Computed values

formula	symmetry	system	method	remark	result	measured
Be₄FeSn	F-43m, #216	-	BEEF-vdW	-	isotropic aggregate VP 6.785 km/s; polycrystalline transverse sound velocity 3.966 km/s; Debye temperature (elastic) 605.4 K	-
RbVBr₆	F-43m, #216	constrained to the CsVBr₆ lattice	DFT-HSE06	-	photon energy at which the absorption coefficient reaches 10 μm⁻¹ 1.907 eV; reflectivity at 589 nm 30.05 %; index of refraction at 589 nm 2.574; k at 589 nm 1.395; index of refraction at 193 nm 0.665; k at 193 nm 0.824	-
ScPbIO6	P312	-	HSE06+BSE	-	reflectivity at 589 nm 14.51 %; index of refraction at 589 nm 2.231	-
InS	Pnnm	+4.5% shear strain between [010] and [001]	DFT-PBEsol	-	mh* (harmonic average over directions) 0.320 m_e; E_strained − E_unstrained 3.226 meV per atom; τ_shear 0.997 GPa	-
PbHfS₃	Pnma, #62	-	DFT-r2SCAN	-	relative energy E_rel (reference: Pm-3m structure) -199.3 meV per atom	-
MnHg₃Se₄	P-43m, #215	spin polarisation off	DFT-HSE06	-	average DOS within approximately ±0.4 eV of the Fermi level 0.251 states/eV per atom	-
corundum-type indium oxide	-	[0001]–[1-100] shear strain: +0.75%	GLLB-SC	doubtful: the differences between the cells may be largely numerical noise or rounding	effective mass of electrons 0.23 m_e	unstrained In2O3 (cubic, Ia-3): electron mass 0.3 m_e
MgRh₄Al₃	P4/mmm, #123	-	DFT-PBEsol	-	average DOS within approximately ±0.4 eV of the Fermi level 0.192 states/eV per atom	-
Au₂CuIn₄	R-3m, #166	-	DFT-PBEsol	-	average DOS within approximately ±0.2 eV of the Fermi level 0.382 states/eV per atom	-
β-quartz germanium dioxide	-	-	DFT-HSE06	-	average volume per atom 16.4 Å³ per atom	GeO2 (P42/mnm): volume 9.20 Å³/atom (diffraction)
BaCaSn2O6	Amm2	-	DFT-PBEsol	doubtful	mh* (harmonic average over directions) 1.362 m_e	-
RbMgCrI₆	P312, #149	-	PET-OMat-S (machine-learned potential)	-	Hill shear modulus 5.57 GPa; VRH Young's modulus 14.31 GPa; C11 25.66 GPa; C12 9.83 GPa; C13 6.79 GPa; C33 11.42 GPa	-
C₃H₅NO₂	P-1, #2	-	rVV10	-	calculated E_gap 5.08 eV	-
ordered Al₀.₂₅Ga₀.₇₅P₀.₂₅As₀.₅Sb₀.₂₅	P1, #1	-	DFT-HSE06	-	calculated direct gap Eg,dir 1.425 eV; mh* (harmonic average over directions) 0.186 m_e	-
Ti₄AuAsN₂	P-6m2, #187	-	MACE-MPA-0 (machine-learned potential)	-	B0 168 GPa	-
RbGdSeS	P2/m	-	DFT-r2SCAN	without LO-TO splitting	highest-frequency Γ mode without LO–TO splitting 240 1/cm	-